DFT results

We ran r²SCAN on As6 B5 Ga1 in Pmm2 (ε_[001] = -2%, uniaxial) and found that its cell length a is 3.486 angstrom, its cell parameter along the b axis is 10.56 angstrom, its c-axis length is 4.844 angstrom, its ρ is 5.338 g/cc, its average nearest-neighbor distance is 2.097 angstrom and its shortest As–neighbor distance in the first coordination shell is 2.049 angstrom. We ran PBEsol on Hf1 Pt6 Si6 in P6/mmm (P = 5 GPa) and found that its cell length a is 5.404 angstrom, its c-axis length is 7.686 angstrom, its ρ is 12.96 g/cc, its average nearest-neighbor distance is 2.475 angstrom, its shortest Hf–neighbor distance in the first coordination shell is 2.642 angstrom and its distance from hafnium to the furthest atom in its first coordination sphere is 2.642 angstrom. When a freestanding sheet of Co1 Ni1 O4 is calculated with PBEsol, the cell length a is 2.788 angstrom, the cell parameter along the b axis is 4.828 angstrom, the average nearest-neighbor distance is 1.854 angstrom, the z_max − z_min of the atomic positions is 1.859 angstrom, the shortest Ni–neighbor distance in the first coordination shell is 1.860 angstrom and the distance from nickel to the furthest atom in its first coordination sphere is 1.861 angstrom. When B6 O15 V4 in R3 is calculated with PBE+U, the cell length a is 12.28 angstrom and the c-axis length is 6.718 angstrom. When Pb2Se2VO8Cl (monoclinic) at ambient pressure is measured, the density is 5.926 g/cm³ (calculated from X-ray cell). When Pb2Se2VO8Cl (P21) is measured, a = 8.333, b = 5.317, c = 10.71 Å (single crystal, 293 K, single-crystal X-ray diffraction, on the paper's own axes). We ran r²SCAN on Pb2Se2VO8Cl in P21 (at 6 GPa) and found that its cell length a is 8.027 angstrom, its cell parameter along the b axis is 5.200 angstrom, its c-axis length is 10.32 angstrom, its ρ is 6.486 g/cc, its average nearest-neighbor distance is 1.893 angstrom and its shortest O–neighbor distance in the first coordination shell is 1.645 angstrom. When Fe1 Mn2 P12 in P1̄ is calculated with PBE, the cell length a is 5.097 angstrom, the cell parameter along the b axis is 5.845 angstrom and the c-axis length is 16.57 angstrom. We ran PBE on B2 Fe1 Ni1 in Amm2 and found that its cell length a is 2.995 angstrom, its cell parameter along the b axis is 2.913 angstrom, its c-axis length is 7.348 angstrom, its ρ is 7.053 g/cc, its average nearest-neighbor distance is 1.963 angstrom and its shortest Fe–neighbor distance in the first coordination shell is 2.117 angstrom. Experiment gives CdTe (P63mc) a = 4.57, c = 7.47 Å (hexagonal) and a density of 5.9 g/cm³ (wurtzite, 300 K). When hexagonal cadmium telluride is calculated with PBE, the cell length a is 4.658 angstrom, the c-axis length is 7.639 angstrom, the ρ is 5.552 g/cc and the average nearest-neighbor distance is 2.855 angstrom.